Computed values

| formula | space group | case | functional | volume [Å³ per atom] | expt. |
|---|---|---|---|---|---|
| zinc-blende HgTe | - | (110) biaxial strain, ε = -1% | DFT-LDA | 33.3 | unstrained HgTe (F-43m): volume 34.01 Å³/atom (diffraction) |
| rhombohedral Co$_{5}$PdPt$_{2}$ | R3m | - | GGA-PBEsol | 12.4 | - |
| hexagonal LaCu$_{3}$Al$_{2}$ | P6/mmm | - | MS-PBEl | 16.8 | - |
| trigonal ordered Hg$_{0.5}$Cd$_{0.5}$Se$_{0.5}$Te$_{0.5}$ | P3m1 | uniaxially strained by +1.2% along [1-100] | Stillinger-Weber (force field) | 31.0 | - |
| monoclinic C$_{4}$H$_{14}$Br$_{2}$CoN$_{2}$O$_{6}$ | P2$_{1}$/c | - | r²SCAN | 10.9 | - |
| hexagonal ZrAuGa | P6$_{3}$/mmc | - | PET-OMat-S (machine-learned potential) | 18.3 | - |
| tetragonal ordered Sc$_{0.6}$Al$_{0.4}$N | I-4m2 | - | r²SCAN | 12.8 | - |
| C8H6Br4 | P-1 | at 4 GPa | rVV10 | 12.1 | C8H6Br4 (P-1) at ambient pressure: volume 14.70 Å³/atom (100 K, diffraction) |
| cubic Hf$_{3}$Ir | Pm-3n | - | MACE-MPA-0 (machine-learned potential) | 19.5 | - |
| monoclinic Ba$_{2}$LaRhO$_{6}$ | C2/m | - | MACE-MPA-0 (machine-learned potential) | 16.1 | - |
| trigonal Ga$_{2}$Al$_{4}$N$_{3}$P$_{3}$ | P3m1 | - | vdW-DF | 16.2 | - |
| CuNbO3 | P21/c | - | GGA-PBEsol | 10.9 | CuNbO3 (C2/m): volume 13.54 Å³/atom (diffraction) |